First-principles data

LuCd2NbO6 (space group R3, #146) was studied in HSE06, where its net magnetic moment μ equals 0.00 μ_B/atom.

Within r2SCAN, LaInGaH (space group P3m1, #156) is found to have a shear elastic modulus of 48 GPa and an E of 116 GPa.

Within r2SCAN, barytocalcite Ba0.5Ca0.5CO3 is found to have a net magnetic moment μ of 0.00 μ_B/atom.

GdXeBr3 (space group I4_132, #214) was studied in r2SCAN+rVV10, where its formation enthalpy equals -1.70 eV atom⁻¹.

Cu2(CO3)Br2 (space group C2, #5) was studied in r2SCAN+rVV10, where its maximum altermagnetic splitting ΔE_max equals 0.38 eV, its average altermagnetic spin splitting equals 0.084 eV and its energy gain of the most stable altermagnetic configuration over the lowest non-altermagnetic one equals 1.5 meV per magnetic atom.

Tl6GeI10 (space group P-31c, #163) was studied in r2SCAN+rVV10, where its formation enthalpy equals -0.59 eV atom⁻¹.

Sc2Zr2NiC5 (space group Cm) was studied in r2SCAN, where its density equals 5.33 g cm⁻³, its crystal binding energy relative to isolated atoms equals 6.84 eV atom⁻¹ and its D(EF) equals 0.24 per eV per atom.

Within r2SCAN+U+rVV10, CrTiO3 (space group Ibca, #73) is found to have a cell volume per atom of 10.4 A^3/atom.

CaZn2N2 (space group P6_3/mmc, #194) was studied in HSE06, where its theoretical smallest direct gap equals 1.61 eV. In experiments on CaZn2N2 (trigonal, isostructural to CaMg2N2, P-3m1), the band gap is 1.92 eV (ceramic, 300 K, photoluminescence).

Hg3Xe (space group P6_3/mmc, #194) was studied in HSE06+D3, where its formation enthalpy equals 0.18 eV atom⁻¹.

Within r2SCAN, Rb2NaIrBr6 (space group P-3m1, #164) is found to have a shear elastic modulus of 5 GPa and an E of 13 GPa.

Within r2SCAN, Sc2HfCu2P4 (space group P-3m1, #164) (NM calculation) is found to have a density of 5.62 g cm⁻³, a crystal binding energy relative to isolated atoms of 5.08 eV atom⁻¹ and a D(EF) of 0.26 per eV per atom.

Within HSE06 with spin-orbit coupling, Tl2HgO2 (space group C2/m) is found to have a minimum direct gap minus fundamental gap from HSE06 with spin-orbit coupling of 0.44 eV and a SOC-induced band gap narrowing (HSE06) of 0.08 eV.

Within r2SCAN+rVV10, tin thiohypodiphosphate (space group C2/m, #12) is found to have a net magnetic moment μ of 0.00 μ_B/atom.

Within r2SCAN, RbFeBr2F (space group I4/mmm) is found to have a density of 2.91 g cm⁻³ and a crystal binding energy relative to isolated atoms of 3.48 eV atom⁻¹.

Within r2SCAN+rVV10, ordered ZnSe0.25S0.75 (space group P-43m, #215) is found to have a density of 4.51 g cm⁻³, an E_hull (compound itself excluded from the hull) of 8 meV/atom and a crystal binding energy relative to isolated atoms of 3.25 eV atom⁻¹.